orthorhombic ordered Ta0.1875Nb0.8125 (space group Amm2, orthorhombic), W_Ta (next to 6 Nb and 2 Ta), 1 in 6 by r²SCAN+SOC → density of states within about 0.4 eV of the Fermi level 1.307 states/eV per atom
hexagonal Ni2SnSb (space group P-6m2, hexagonal), neutral V_Sn, 32-atom cell by DFT-PBEsol → density of states within about 0.4 eV of the Fermi level 0.526 states/eV per atom
rhombohedral HfInSe2 (space group R3m, rhombohedral) by AM05 → density of states within about 0.4 eV of the Fermi level 0.397 states/eV per atom
tetragonal Mg2WRh3 (space group P4/mmm, tetragonal), Ru_Rh (next to 8 Mg and 4 Rh), 1 in 12 by hybrid DFT (HSE06) → density of states within about 0.4 eV of the Fermi level 0.514 states/eV per atom
tetragonal Ta4FeZn (space group P4/mcc, tetragonal), neutral V_Fe, 24-atom cell by hybrid DFT (HSE06) → density of states within about 0.4 eV of the Fermi level 0.747 states/eV per atom
FeB (space group Cmcm) by hybrid DFT (HSE06) → density of states within about 0.4 eV of the Fermi level 0.289 states/eV per atom, spin polarisation near the Fermi level -9.41 %, largest spin moment on one atom 2.895 μB; vs experiment: FeB (Pnma): ordered moment = 1.1 μB (for Fe, 4 K, magnetisation)
Mg2RhAl4Ge2 (space group C2/m) by hybrid DFT (HSE06) → density of states within about 0.4 eV of the Fermi level 0.177 states/eV per atom
La5Ag3 (space group P4/mmm), Y substituting for La (next to 8 Ag and 6 La), 1 in 20 by HISS → density of states within about 0.4 eV of the Fermi level 0.944 states/eV per atom
TaNb6C2N5 (space group P-6m2) by hybrid DFT (HSE06) → density of states within about 0.4 eV of the Fermi level 0.292 states/eV per atom
tetragonal Rh3Ni2 (space group I4/mmm, tetragonal), Au_Rh (next to 4 Ni and 8 Rh), 1 in 15 by hybrid DFT (HSE06) → density of states within about 0.4 eV of the Fermi level 0.919 states/eV per atom
hexagonal Y2AuCuSi2 (space group P-6m2, hexagonal) by DFT (LDA) → density of states within about 0.4 eV of the Fermi level 0.496 states/eV per atom
hexagonal Ti4C2SbP (space group P-6m2, hexagonal), Sn_Sb, 1 in 4 by DFT (r2SCAN) → density of states within about 0.4 eV of the Fermi level 0.439 states/eV per atom